KPtF6 (R-3): theory against experiment

### Lattice constant c
| source | value | notes |
|---|---|---|
| experiment | 7.283 Å | single crystal, 100 K, single-crystal X-ray diffraction |
| experiment | 7.4 Å | powder XRD |
| r2SCAN | 7.255 Å | calculated |

### Lattice constant a
| source | value | notes |
|---|---|---|
| experiment | 7.41 Å | single crystal, 100 K, single-crystal X-ray diffraction |
| experiment | 7.45 Å | powder XRD |
| r2SCAN | 7.344 Å | calculated |